DFT results

Measurements on undoped GeO2 (rutile, P42/mnm) find a band gap of 4.68 eV (10 K, optical absorption). According to GGA-PBEsol, vanadium incorporated on the Ge sublattice in GeO<sub>2</sub> (I4/m, No. 87) (doped with 8.33% vanadium) has a calculated widest DOS gap near the Fermi level E<sub>F</sub> of 1.791 eV and a calculated E<sub>LUMO</sub> − E<sub>HOMO</sub> of 0.350 eV. At the MN15 level, Li<sub>2</sub>PbSnS<sub>2</sub>Se<sub>2</sub> (C2, No. 5) shows a calculated widest DOS gap near the Fermi level E<sub>F</sub> of 3.969 eV and a calculated E<sub>LUMO</sub> − E<sub>HOMO</sub> of 3.969 eV. According to AM05, Ba incorporated on the Rb sublattice (Ba<sub>Rb</sub>) in RbTlBr<sub>3</sub> (R-3, No. 148) (1 out of 6) (remark: doubtful: the moment doesn't fit the electron count, so bands are partly filled on this k-mesh) has a calculated widest DOS gap near the Fermi level E<sub>F</sub> of 1.968 eV and a calculated E<sub>LUMO</sub> − E<sub>HOMO</sub> of 0.000 eV. Experiment gives undoped SnS2 (CdI2 type, P-3m1) a band gap of 2.22 eV (single crystal, 300 K, indirect, allowed transitions, optical absorption). At the HSE level, Lu incorporated on the Sn sublattice (Lu<sub>Sn</sub>) (site 1 of 2) in SnS<sub>2</sub> (R-3m, No. 166) (1 out of 12) shows a calculated widest DOS gap near the Fermi level E<sub>F</sub> of 1.815 eV, a calculated E<sub>LUMO</sub> − E<sub>HOMO</sub> of 0.000 eV, a total magnetic moment per cell of 1 μB and a largest on-site spin moment of 0.124 μB. At the HSE level, Zn<sub>7</sub>S<sub>6</sub>Se (Imm2, No. 44) shows a calculated widest DOS gap near the Fermi level E<sub>F</sub> of 3.019 eV and a calculated E<sub>LUMO</sub> − E<sub>HOMO</sub> of 3.019 eV. At the DFT-LDA level, the neutral K vacancy (V<sub>K</sub>) in KBC<sub>4</sub>N<sub>4</sub> (I4<sub>1</sub>/a, No. 88) (supercell of 40 atoms) shows a calculated widest DOS gap near the Fermi level E<sub>F</sub> of 5.987 eV and a calculated E<sub>LUMO</sub> − E<sub>HOMO</sub> of 0.000 eV. According to PBE0, a neutral Y interstitial (Y<sub>i</sub>) in Mg<sub>3</sub>Y<sub>2</sub>Si<sub>3</sub>N<sub>8</sub> (Pm, No. 6) (supercell of 32 atoms) (remark: doubtful) has a calculated widest DOS gap near the Fermi level E<sub>F</sub> of 1.723 eV. At the HSE level, Se incorporated on the S sublattice (Se<sub>S</sub>) (site 2 of 3) in Rb<sub>2</sub>Ag<sub>4</sub>S<sub>3</sub> (C2/m, No. 12) (1 out of 12) shows a calculated widest DOS gap near the Fermi level E<sub>F</sub> of 0.999 eV and a calculated E<sub>LUMO</sub> − E<sub>HOMO</sub> of 0.999 eV. At the TASK level, AgC2N3 (Pnma) shows a calculated widest DOS gap near the Fermi level E<sub>F</sub> of 4.615 eV and a calculated E<sub>LUMO</sub> − E<sub>HOMO</sub> of 4.615 eV. According to HSE, Ga<sub>5</sub>AlP<sub>5</sub>As (P1, No. 1) has a calculated widest DOS gap near the Fermi level E<sub>F</sub> of 1.253 eV and a calculated E<sub>LUMO</sub> − E<sub>HOMO</sub> of 1.253 eV. At the HSE level, Ag<sub>2</sub>HgSnSTe<sub>3</sub> (Cm, No. 8) shows a calculated widest DOS gap near the Fermi level E<sub>F</sub> of 0.403 eV and a calculated E<sub>LUMO</sub> − E<sub>HOMO</sub> of 0.403 eV. According to RS-DDH, FrSbO3 (P-1) has a calculated widest DOS gap near the Fermi level E<sub>F</sub> of 5.478 eV and a calculated E<sub>LUMO</sub> − E<sub>HOMO</sub> of 5.478 eV.